DFT results

[revPBE] alpha-bismuth oxide (P21/c): formation energy = -1.07 eV/atom [observed: formation enthalpy -574 kJ/mol, or -1.19 eV/atom (monoclinic, 298 K)]
[r2SCAN0] CsCl-type IrSc: formation energy = -1.32 eV/atom [observed: formation enthalpy -180 kJ/mol, or -0.93 eV per atom (give or take 0.031, by direct synthesis calorimetry)]
[PBEsol] KTiO(AsO4) (Pna21): formation energy = -2.21 eV/atom
[RPBE] RbCoF3 (Pm-3m): formation energy = -2.10 eV/atom
[r2SCAN+U] CrLiGe2O6 (P21/c): formation energy = -2.11 eV/atom
[SCAN] C15 Ir2Nd: formation energy = -0.84 eV/atom [observed: formation enthalpy -0.7006 eV/atom (powder, direct synthesis calorimetry)]
[rVV10] CsCl-type RhSc: formation energy = -1.03 eV/atom [observed: formation enthalpy -189 kJ/mol]
[r2SCAN+D3] Cs2Ba3P4O14 (P212121): formation energy = -2.88 eV/atom
[BLYP] InSmBa2Te5 (Cmc21): formation energy = -1.39 eV/atom
[PET-OMat (a learned potential that was trained on PBE), at its own relaxed structure and not DFT's] MnPt (P4/mmm): formation energy = -0.34 eV/atom
[B3LYP] alpha-lithium oxide: formation energy = -2.11 eV/atom [observed: formation enthalpy -596 kJ/mol (298 K)]
[optB86b-vdW] hexagonal tantalum disilicide: formation energy = -0.46 eV/atom [observed: formation enthalpy -27.9 kcal/mol, or -0.403 eV/atom (298 K)]
[vdW-DF2] In2Eu3P4 (Pnnm): formation energy = -0.88 eV/atom
[B3LYP] SrBi2O6 (P-31m): formation energy = -1.36 eV/atom
[r2SCAN+D4] Tl2Te3 (Cc): formation energy = -0.20 eV/atom [observed: Tl2Te3 (C2/c): formation enthalpy -90.2 kJ/mol (at 298 K, by electromotive force measurements)]
[PBE+D3] skutterudite rhodium triarsenide: formation energy = -0.43 eV/atom
[LDA] potassium ytterbium tungstate (C2/c): formation energy = -2.73 eV/atom
[MS2] cesium silver antimony chloride double perovskite (Fm-3m): formation energy = -1.38 eV/atom
[HSE06] hexagonal lanthanum oxide: formation energy = -3.51 eV/atom [observed: formation enthalpy -428.7 kcal/mol (hexagonal, 298.15 K)]
[PET-OMATPES (a learned potential that was trained on r2SCAN), at its own relaxed structure and not DFT's] CaC2 (I4/mmm): formation energy = -0.14 eV/atom [observed: formation enthalpy -59.8 kJ/mol (C11, 298 K)]
[r2SCAN] MnGa4 (Im-3m): formation energy = -0.14 eV/atom
[AM05] copper iron selenide (P-42m): formation energy = -0.24 eV/atom
[RPA] mercuric sulfate (Pmn21), geometry optimized with r2SCAN: formation energy = -1.12 eV/atom [observed: formation enthalpy -704.17 kJ/mol (298 K)]
[PBEsol] Cd2EuP2 (P-3m1): formation energy = -0.64 eV/atom
[rev-vdW-DF2] B2 IrLu (Pm-3m): formation energy = -0.92 eV/atom [observed: formation enthalpy -171 kJ/mol (298 K, high temperature calorimetry)]
[r2SCAN+rVV10] monazite-type strontium selenate: formation energy = -1.91 eV/atom [observed: formation enthalpy -1143 kJ/mol, or -1.974 eV/atom (298 K)]
[BLYP] BiO(IO3) (Pca21): formation energy = -0.67 eV/atom
[r2SCAN+D4] potassium perchlorate (Pnma): formation energy = -0.78 eV/atom [observed: formation enthalpy -432.8 kJ/mol (298.15 K)]
[LAK] LaRu4P12 (Im-3): formation energy = -0.67 eV/atom
[SCAN] PdH (Fm-3m): formation energy = -0.07 eV/atom
[r2SCAN+D4] Os4LaSb12 (Im-3): formation energy = -0.27 eV/atom
[r2SCAN-L] C15 Cu2Mg: formation energy = -0.13 eV/atom [observed: formation enthalpy -33.55 kJ/mol, or -0.1159 eV/atom (calorimetry)]